formula  space group  case  theory  remark  magnetic moment [μB/atom]  measured
MnCu3  Pmmm, no. 47  under biaxial strain of +1.5% in the (001) plane  PBEsol  -  0.00  -
Co5Ru  Amm2, no. 38  -  PBEsol  -  1.12  -
Ru5Lu  P6/mmm, no. 191  -  LDA (VWN)  -  0.00  -
Ba2SrIrO6  Fm-3m  -1% uniaxial strain along [001]  PBEsol  not the ground state; doubtful  0.00  -
Pd6FeMn  Fm-3m, no. 225  -  r2SCAN  -  1.17  -
AlNiMn  P63/mmc, no. 194  +1% uniaxial deformation along [1-100]  LDA  -  1.05  -
MnFe3N  P4/mmm  -  PBEsol  -  1.63  -
CdEu  R-3m, no. 166  lattice fixed to that of CaCd  PBEsol  -  3.78  -
Cr2CsP2  I4/mmm, no. 139  -  PBEsol  -  0.89  -
FeCoPdAu  Pmmm  -  PBE  -  1.30  -
ilmenite-type MnSnO3  -  at a pressure of 7.5 GPa  PBEsol+U  -  0.00  -
Pt3CoNi8  Pmmm  -  PBE  -  0.67  -
Mn3AgYO8  P3m1, no. 156  -  r2SCAN  -  0.69  -
NiPS3 (nickel thiophosphate)  C2/m, no. 12  [100]–[010] shear strain: +2.25%  LDA  -  0.00  -
Li2FeSiO4 (lithium iron silicate)  Pmn21, no. 31  -  PBE+U  -  0.50  -
CoFe  Cmmm  -  PBEsol  -  2.16  CoFe (Pm-3m): saturation moment per atom = 2.5 μB (0 K)
Co2ZrTiO6  R3  -  PBE  -  0.60  -
VSSe  -  sheet  HSE06  -  0.33  -
Cu2AgCo  Pmm2, no. 25  uniaxial strain ∥ [001]: +1.6%, transverse dimensions constant  LDA  -  0.36  -
Mo2FeB2 (molybdenum iron boride)  P4/mbm, no. 127  uniaxial strain ∥ [100]: +2%, transverse dimensions constant  SCAN  -  0.47  -
CaCrO3  Pnma  -  PBE+U  -  0.40  -
CoPt  Pm-3m  -  r2SCAN  -  1.22  CoPt (P4/mmm): saturation moment per atom = 1.2 μB (magnetization)
FeF2 (ferrous fluoride)  P42/mnm, no. 136  -  PBEsol  not the ground state  1.33  FeF2 (amorphous): saturation moment per atom = 1.3 μB (film, approximate; saturated at high field, below 21 K, magnetization)
Co  Fm-3m  -  PBEsol  -  1.64  saturation moment per atom = 1.7 μB (close-packed cubic)
Pt2MgCoO4  P2/m  -  LDA  -  0.00  -
Fe4RuPd  Cmme, no. 67  (001) in-plane biaxial strain of +2.4%, no out-of-plane cell relaxation  PBE  -  1.96  -
IrCo2  P3m1  -  PBE  -  0.00  -
ordered Ta0.5Nb0.5Co2  R-3m, no. 166  under biaxial strain of +1.5% in the (0001) plane  LDA  -  0.00  -
Ti3WO8  C222, no. 21  under biaxial strain of -1.5% in the (010) plane  PW91  -  0.13  -
VFeCl6  -  sheet  r2SCAN+rVV10  -  0.38  -
ordered MnS0.5Se0.5  C2/m, no. 12  -0.8% uniaxial deformation along [001]  LDA  -  0.00  -
FeTiO3  R3c, no. 161  -  mBJ  -  0.00  -